When SnAuSc (space group #189) is calculated with HSEsol, the calculated energy band gap is 0.00 eV. We ran PBEsol on Bi₇Al₅Ga₂ (space group #160) (cell parameters taken from Ga₂Al₅Sb₇) and found that its calculated energy band gap is 0.00 eV. We ran HSE06 on ordered Cs₀.₅K₀.₅CuC₂ (space group #123) (+1.5% (001) biaxial strain) and found that its calculated energy band gap is 3.10 eV. When Cu₃CaSi₂ (space group #12) is calculated with r²SCAN, the calculated energy band gap is 0.00 eV. When cubic Laves phase Ru₂Np is calculated with SOGGA11, the calculated energy band gap is 0.00 eV. In the lab, SnO2 (Pbcn) shows a band gap of 3.74 eV (film, optical transmission). When alpha-PbO2-type SnO₂ (-3% (100) biaxial strain) is calculated with PBEsol, the calculated energy band gap is 1.36 eV. We ran MVS on Ag₅Se₂Cl (space group #12) and found that its calculated energy band gap is 1.58 eV. When SnNi₆Sr₂ (space group #12) (+1% axial strain along [100] at fixed cross-section) is calculated with HSE06, the calculated energy band gap is 0.00 eV.